First-principles data

Within DFT (r2SCAN), the (10-11) face of W-Ni compound W<sub>6</sub>Ni<sub>7</sub> (space group R-3m) (8.0 Å slab) is found to have an E<sub>surf</sub> of 3.2 J/m². The (0001) face of Mg-Ir-Cu compound Mg<sub>4</sub>IrCu<sub>2</sub> (space group R-3m) (7.0 Å slab) was studied in DFT-PBEsol, where its E<sub>surf</sub> equals 0.9 J/m². Ca at the Y position in La-Y-Pd compound LaYPd<sub>6</sub> (space group P4/mmm) (on 1 of 4 sublattice sites) was studied in PET-OMAD-S (machine-learned potential), where its energy of substitution equals 1.5 eV. Within r²SCAN+D3(BJ), the (100) face of vanadium silicide V<sub>5</sub>Si (space group Cmmm) (8.1 Å slab) is found to have an E<sub>surf</sub> of 3.2 J/m². The (010) surface of Li3Tl2Br5 (space group C2/m) (8.3 Å film) was studied in hybrid DFT (HSE06), where its E<sub>surf</sub> equals 0.1 J/m². MgSc3In2 (space group P-3m1) was studied in DFT-PBEsol, where its cell volume per atom equals 22 Å³ per atom. Within DFT (LDA), the (100) surface of Cs2MgBr4 (space group I4/mmm) (8.0 Å film) is found to have a calculated minimum direct energy gap of 3.656 eV. CeH2P2O6 (space group P-3m1) was studied in HSE06+D3, where its cell volume per atom equals 14 Å³ per atom. Measurements on it find a volume of 14.28 Å³/atom (293 K, diffraction). The (010) face of zirconium copper gallium selenide ZrCuGaSe<sub>3</sub> (space group Cmcm) (13.4 Å slab) was studied in DFT-PBEsol, where its ionization potential (IP) equals 4.4 eV. Within DFT-PBEsol, the Fe-Pt-Pd-Ni compound Fe<sub>2</sub>PtPdNi<sub>2</sub> (space group P4/mmm) is found to have a cell volume per atom of 12 Å³ per atom. Se at the S position (site 4 of 8) in tantalum tungsten tin sulfide Ta<sub>2</sub>WSnS<sub>8</sub> (space group P1) (on 1 of 16 sublattice sites) was studied in SOGGA11, where its average DOS within approximately ±0.4 eV of the Fermi level equals 0.353 states/eV per atom. Within r²SCAN+SOC, a neutral Zr vacancy defect in zirconium titanium carbide Zr<sub>2</sub>TiC<sub>3</sub> (space group I4/mmm) (30-atom host supercell, chemical potentials taken from the elemental phases) (remark: doubtful: it includes the strain energy of another functional's geometry) is found to have a formation energy E<sub>f</sub> of 9.4 eV.